Calculated properties

Q: What does DFT (r2SCAN) give for LaInS2 (P63/mmc)?
A: The volume is 29.1 Å³ per atom.

Q: What does WC give for CsCl-type LuZn?
A: The volume is 19.7 Å³ per atom.
In experiments on it, the volume is 21.27 Å³/atom (diffraction).

Task: estimate the r2SCAN-L result for MoFeCoPb (F-43m).
Answer: volume 14.9 Å³ per atom

Q: What does DFT (PBEsol) give for ordered NaAuBaTe1.5Se0.5 (P1)?
A: The volume is 33.1 Å³ per atom.

Q: What does DFT (PBEsol) give for Rb2PdCdHgCl8 (Cm)?
A: The volume is 26.8 Å³ per atom.

Task: estimate the DFT (PBEsol) result for MgCd4SeTe4 (R3m).
Answer: volume 32.7 Å³ per atom

Q: What does r2SCAN+rVV10 give for Sb2Se2ICl (C2/m)?
A: The volume is 30.6 Å³ per atom.

Task: estimate the DFT (r2SCAN) result for ordered CuAlS1.5Te0.5 (C2).
Answer: volume 20.4 Å³ per atom

Q: What does DFT (PBEsol) give for BeMg3S4 (I-42m)?
A: The volume is 20.2 Å³ per atom.

Task: estimate the r2SCAN-L result for Pb2ZnSe2Te (P-3m1).
Answer: volume 27.5 Å³ per atom

Q: What does PET-OMAD-S (machine-learned potential) give for Ag2Al2STeSe2 (C2)?
A: The volume is 24.5 Å³ per atom.

Task: estimate the BEEF-vdW result for IrBiTe (Pca2_1).
Answer: volume 24.6 Å³ per atom

Task: estimate the PET-OMat-S (machine-learned potential) result for B5N4P (I-4) (+2.4% [001] uniaxial strain).
Answer: volume 7.1 Å³ per atom

Q: What does DFT (PBEsol) give for BaPb3O4 (I4mm)?
A: The volume is 20.4 Å³ per atom.

Q: What does r2SCAN+rVV10 give for CsSnBr3 (R-3c)?
A: The volume is 38.2 Å³ per atom.

Q: What does PET-OMat-S (machine-learned potential) give for φ-AgIn2 (I4/mcm)?
A: The volume is 23.4 Å³ per atom.
Experiment gives AgIn2 (I4/mcm) a volume of 22.17 Å³/atom (diffraction).

Task: estimate the DFT (r2SCAN) result for Cu4Ni2Sn3Sb3 (R32) (+2% equibiaxial strain in (11-20)).
Answer: volume 18.6 Å³ per atom

Q: What does MACE-MPA-0 (machine-learned potential) give for Ta2HfVN4 (P4mm)?
A: The volume is 10.6 Å³ per atom.

Task: estimate the DFT (PBEsol) result for Na2InNbO4 (I-42m).
Answer: volume 16.2 Å³ per atom

Task: estimate the hybrid DFT (HSE06) result for ordered Sc3Ta0.5Nb0.5O (Fm-3m).
Answer: volume 17.4 Å³ per atom

Task: estimate the rVV10 result for MoSTe (Cm) (-1.5% [010] uniaxial strain).
Answer: volume 22.6 Å³ per atom

Task: estimate the DFT (r2SCAN) result for Ba3CaTa2O9 (P-3m1).
Answer: volume 14.7 Å³ per atom

Task: estimate the SCAN result for zincblende CdO (at a pressure of 9 GPa).
Answer: volume 15.1 Å³ per atom
In the lab, CdO (Fm-3m) at ambient pressure shows a volume of 12.95 Å³/atom (diffraction).

Task: estimate the vdW-DF3-opt1 result for SrZrP2O8 (P-3) (remark: doubtful: this method may have relaxed the cell to another structure than the given one).
Answer: volume 13.5 Å³ per atom